Li8N2Te (I41md): theory against experiment

Lattice constant a
- lab: 7.214 Å (293 K, powder X-ray diffraction)
- calculated, DFT (r2SCAN): 7.167 Å

Lattice constant c
- lab: 10.284 Å (powder, X-ray and neutron diffraction)
- calculated, DFT (r2SCAN): 10.19 Å